Ni2Zr2Sc (C2/m, monoclinic) by r2SCAN meta-GGA -> volume 18 Å³/atom
Cu4MgNd (F-43m, cubic) by r2SCAN meta-GGA -> volume 16 Å³/atom
Ni3In2Se2 (R-3m) by r2SCAN meta-GGA -> volume 17 Å³/atom
In2Ba3O5ClF (I4mm, tetragonal) by r2SCAN meta-GGA -> volume 19 Å³/atom
CaBi2Te4 (R-3m) by r²SCAN+rVV10 -> volume 35 Å³/atom
Zr2Co3Ga (P63/mmc) by r2SCAN meta-GGA -> volume 15 Å³/atom
ordered CdTe0.5S0.5 (P-4m2, tetragonal) by r²SCAN+rVV10 -> volume 30 Å³/atom
Mn3Fe4 (I4/mmm) by r2SCAN meta-GGA -> volume 13 Å³/atom
Ga12Au7Ba2 (P-3, trigonal) by r2SCAN meta-GGA -> volume 20 Å³/atom
MoNbTi (Fmm2, orthorhombic) by r2SCAN meta-GGA -> volume 17 Å³/atom
Ti5VC6 (C2/m) by r2SCAN meta-GGA -> volume 10 Å³/atom
TiSCl (Pmmn, orthorhombic) by r²SCAN+rVV10 -> volume 20 Å³/atom
Li2AgSn2 (I41/amd) by r²SCAN+rVV10 -> volume 21 Å³/atom
ZrHg3Mg8S12 (P1, triclinic) by r2SCAN meta-GGA -> volume 24 Å³/atom
InZn2AgS4 (I-4, tetragonal) by r²SCAN+rVV10 -> volume 22 Å³/atom
CaIrO3 (Cmcm) by r2SCAN meta-GGA -> volume 11 Å³/atom [experiment: volume = 11.29 Å³/atom (2 K, diffraction)]